## ordered In0.5Al0.5P [P3m1], -1.5% uniaxial strain along [0001]
DFT-HSE06 results
calculated lowest direct band-gap energy E_dir: 2.407 eV
experimental value: In0.5Al0.5P (alloy, F-43m): smallest direct gap 2.61 eV (film, 6e+17 carriers per cm³, p-type cladding layer in laser structure, photoreflectance)

## Na2TaBiO6 [R3], +0.8% biaxial strain in the (0001) plane
DFT-PBEsol results
calculated lowest direct band-gap energy E_dir: 1.646 eV

## ZrW2O8 [P-3m1]
HSE06+D3 results
calculated lowest direct band-gap energy E_dir: 5.117 eV
experimental value: ZrW2O8 (P213): band gap 4.0 eV (powder)

## tetradymite (Bi2Te2S) [R-3m]
DFT (LDA) results
calculated lowest direct band-gap energy E_dir: 0.250 eV
experimental value: band gap 0.22 eV (polycrystal, from the Seebeck coefficient against temperature)

## ZrSnO4 [Cmmm]
HISS results
calculated lowest direct band-gap energy E_dir: 4.859 eV

## ordered Si0.5Ge0.25Sn0.25 [Cm], -1% uniaxial strain along [010]
DFT-HSE06 results
calculated lowest direct band-gap energy E_dir: 0.689 eV
energy difference ΔE with respect to the unstrained lattice: 0.965 meV per atom
σ (uniaxial, tension positive): -1.252 GPa

## Ga4AlBN6 [R3], at 4 GPa
DFT-HSE06 results
calculated lowest direct band-gap energy E_dir: 4.235 eV

## Sc2GaN3 [C2/m]
r²SCAN+D3(BJ)-ATM results
calculated lowest direct band-gap energy E_dir: 1.497 eV

## ScNbO4 [I41/a], on the lattice of YNbO4
r²SCANh results
calculated lowest direct band-gap energy E_dir: 4.790 eV
experimental value: unstrained ScNbO4 (monoclinic wolframite-type, P2/c): band gap 4.8 eV (powder, UV-vis diffuse reflectance)

## SrAgP [P63/mmc]
PBEsol+D3(BJ) results
calculated lowest direct band-gap energy E_dir: 0.383 eV

## ordered Rb0.5Na0.5MgBi [P4mm]
TPSS results
calculated lowest direct band-gap energy E_dir: 0.295 eV

## AgSbO3 [C2/m]
DFT-HSE06 results
calculated lowest direct band-gap energy E_dir: 1.693 eV
experimental value: AgSbO3 (Fd-3m): band gap 2.3 eV (powder, spectroscopic ellipsometry)

## PbMgSnTe3 [Imm2]
DFT-r2SCAN results
calculated lowest direct band-gap energy E_dir: 1.059 eV

## Hf2Pt2GeSn [R3m]
DFT-r2SCAN results
calculated lowest direct band-gap energy E_dir: 1.658 eV

## CdAlSbSe [R3m], -2% biaxial strain in the (0001) plane
evGW0@r²SCAN results
calculated lowest direct band-gap energy E_dir: 1.487 eV

## VF5 [Cc], at 1 GPa
HSE06+D3(BJ) results
calculated lowest direct band-gap energy E_dir: 5.451 eV

## CdZn5SSe5 [Pm], on the lattice of MgZn5SSe5
DD-r²SCANH results
calculated lowest direct band-gap energy E_dir: 2.759 eV

## cristobalite-type BPO4 [I-4], at 8 GPa
DFT-PBEsol results
calculated lowest direct band-gap energy E_dir: 8.238 eV

## Mg2Si2P3As [C2]
DFT-HSE06 results
calculated lowest direct band-gap energy E_dir: 1.952 eV
hole effective mass (harmonic mean over directions): 0.333 m₀

## weberite-type La3TaO7 [Cmcm], +1% uniaxial strain along [100], other dimensions held
evGW0@r²SCAN results
calculated lowest direct band-gap energy E_dir: 5.757 eV
experimental value: unstrained La3TaO7 (orthorhombic weberite, Cmcm): band gap 4.6 eV

## α-AgGaO2 [R-3m], -3% uniaxial strain along [1-100]
DFT-HSE06 results
calculated lowest direct band-gap energy E_dir: 3.415 eV
experimental value: unstrained AgGaO2 (β, cristobalite structure, Pna21): band gap 2.18 eV

## LuAlTa2O8 [Imm2]
CAM-B3LYP results
calculated lowest direct band-gap energy E_dir: 7.612 eV

## CsPbBiF6 [P312]
DFT-HSE06 results
calculated lowest direct band-gap energy E_dir: 4.736 eV

## Zn2As2O7 [C2/m], at 15 GPa
DFT-HSE06 results
calculated lowest direct band-gap energy E_dir: 5.256 eV

## ZnTa2O6 [Imm2]
DD-RSH-CAM results
calculated lowest direct band-gap energy E_dir: 5.584 eV
experimental value: ZnTa2O6 (Pbcn): band gap 4.36 eV

## RbO3Cl [R3m]
RS-DDH results
calculated lowest direct band-gap energy E_dir: 9.074 eV

## ordered ZnS0.25Te0.75 [Amm2]
DFT-HSE06 results
calculated lowest direct band-gap energy E_dir: 1.478 eV

## TlKF2 [R-3m]
DFT-HSE06 results
calculated lowest direct band-gap energy E_dir: 4.761 eV

## CdHfN2 [I-42d], on the lattice of ZnHfN2
DFT-HSE06 results
calculated lowest direct band-gap energy E_dir: 3.793 eV

## Ga3AsSb2 [I-4m2]
DFT-HSE06 results
calculated lowest direct band-gap energy E_dir: 0.637 eV

## Mg3Hg2ZnS6 [P3m1], on the lattice of Cd3Hg2ZnS6
DFT (LDA) results
calculated lowest direct band-gap energy E_dir: 0.532 eV

## Ba2HFI2 [P-4m2], on the lattice of Ba2HFBr2
DFT-PBEsol results
calculated lowest direct band-gap energy E_dir: 3.168 eV